Calculated properties

Within PBEsol, ordered PtGe0.25Si0.75 in Pm is found to have a shortest bond length from Ge to its first coordination sphere of 2.503 angstrom and a d_max from Ge to its first coordination shell of 2.911 angstrom. Ruddlesden-Popper Sr2ZrO4 in I4/mmm was studied in HSE06@PBE, where its calculated direct band gap equals 5.293 eV. ordered W0.5Mo0.5O3 in Fm-3m ((001) biaxial strain, ε = +2.4%) was studied in PBEsol, where its mean atomic volume equals 14.3 A^3/atom. Experimentally, Si (cubic, Fd-3m) has a density of 2.33 g/cm³ (298 K). Within PBEsol, R8 Si in R-3 is found to have a ρ_calc of 2.627 g/cm³, a mean NN distance of 2.360 angstrom, a length of lattice vector a of 9.368 angstrom, a cell parameter along the c axis of 5.605 angstrom and a minimum pair distance r_min around Si sites of 2.360 angstrom. Within PET-OMAD-S (machine-learned potential), TiOF2 in P4/mmm (under an applied pressure of 3 GPa) is found to have a mean atomic volume of 13.6 A^3/atom. Within PBEsol, rock-salt LiCl ((001) biaxial strain, ε = -1%) is found to have a CBM effective mass of 0.46 mₑ. Cr3Co3Ir2 in P-6m2 was studied in RPBE, where its calculated bandgap energy equals 0.00 eV. As measured, LiBr (Fm-3m) has a static permittivity of 13.25 (tabulated). Within PBE, rock-salt LiBr in Fm-3m is found to have a static dielectric constant of 17.2.